crystal & space group & functional & remark & bulk modulus B0 [GPa] & lab value \\
\hline
chalcopyrite ZnSiSb2 & - & DFT (PBEsol) & - & 57 & - \\
tetragonal Ag2MgSc3 & P4/mmm & PET-MAD-S 1.6 (machine-learned potential) & - & 63 & - \\
hexagonal Zn3Ag2Mg & P6/mmm & PET-OMat-S (machine-learned potential) & - & 74 & - \\
trigonal TiWNb2C4 & P3m1 & PET-OMat-S (machine-learned potential) & doubtful: the cell is unstable against strain in DFT & 274 & - \\
tetragonal Hg5SSe4 & I-4 & Stillinger-Weber (force field) & - & 55 & - \\
delafossite AlCuO2 & R-3m & r2SCAN meta-GGA & - & 189 & bulk modulus = 200 GPa (high-pressure X-ray diffraction) \\
tetragonal Sn2ZnCdAs4 & I-4 & MACE-MPA-0 (machine-learned potential) & - & 54 & - \\
Ba2MgCdGa6 & C222 & PET-OMAD-S (machine-learned potential) & - & 45 & - \\
tetragonal AlHg2CuSe4 & I-4 & DFT-LDA & - & 66 & - \\
tetragonal ZnHfMg & P4/nmm & DFT (PBEsol) & - & 71 & - \\
hexagonal VW3C4 & P-6m2 & PET-OMat-S (machine-learned potential) & - & 354 & - \\
orthorhombic MoHfSi & Fmmm & PET-OMAD-S (machine-learned potential) & - & 174 & - \\
open-framework Si (Si24) & - & PET-OMAD-S (machine-learned potential) & - & 78 & bulk modulus = 91 GPa (powder, synchrotron X-ray diffraction in a diamond anvil cell) \\
orthorhombic PdTa3 & Cmmm & DFT (PBEsol) & - & 214 & - \\
Ra2YSbO6 & Fm-3m & DFT (PBEsol) & - & 138 & - \\
orthorhombic In4AuNiCa2 & Amm2 & DFT (PBEsol) & - & 66 & - \\